Simulation summary

2H-copper(I) gallium oxide, +3% (0001) biaxial strain by RPBE -> me* 0.46 m_e
Sn5Ge (space group Cm), +3.6% biaxial strain in the (010) plane, other dimensions held by PBE -> DOS within ~0.4 eV of EF 0.161 states/eV per atom, strain energy per atom 21.95 meV atom⁻¹, average in-plane stress (tensile positive) 2.553 GPa
NbSi4C3Ge2 (space group P3m1), at 6 GPa by WC -> DOS within ~0.2 eV of EF 0.364 states/eV per atom
Al2AsPO8 (space group P222, orthorhombic), (100) plane strained biaxially by -2.4%, remaining dimensions unchanged by PBE+D3(BJ) -> me* 0.65 m_e
InAlO3 (space group R3c, rhombohedral) by PBE -> calculated energy band gap 2.51 eV
HoCo2S4 (space group P4/nbm, tetragonal) by PBE -> atomic volume 18.7 Å^3/atom
Ta2Nb4AsP5 (space group Imm2, orthorhombic), -0.75% (001) biaxial strain by PBEsol -> maximum distance from Nb to its first-shell neighbors 2.591 Å, strain along the (001) plane normal 0.846 %
WTiO4 (space group Cmmm, orthorhombic) by PBEsol -> atomic volume 10.7 Å^3/atom
Cd8S4Se3Te (space group Pm, monoclinic), uniaxial strain ε = -1% along [001] by PBE -> strain energy per atom 0.495 meV atom⁻¹, axial stress under uniaxial loading (tensile positive) -0.556 GPa
Sc3AlN4 (space group Cmmm, orthorhombic), +1.6% (001) biaxial strain by PBEsol -> lowest zone-centre optic mode frequency (negative when imaginary) 150.4 cm⁻¹
HgCd2S2Se (space group P3m1, trigonal), -0.8% (0001) biaxial strain by LAK -> calculated energy band gap 0.71 eV
Cs2Pb2Cl3Br3 (space group P-4m2) by PBEsol -> calculated smallest direct gap 1.846 eV; vs experiment: CsPbBr1.5Cl1.5 (alloy, Pnma): band gap = 2.72 eV
CuO (copper monoxide) (space group P4_2/mnm, tetragonal) by LDA -> DOS within ~0.2 eV of EF 0.956 states/eV per atom
Sr3SnTi2O9 (space group P4/mmm, tetragonal) by MACE-MPA-0 (machine-learned potential) -> lowest zone-centre optic mode frequency (negative when imaginary) -166.7 cm⁻¹
Y2RhZn (space group P4/mmm, tetragonal), (001) plane strained biaxially by +3%, remaining dimensions unchanged by PBEsol -> calculated energy band gap 0.00 eV
HfCr4C5 (space group R-3m, rhombohedral) by PBEsol -> calculated energy band gap 0.00 eV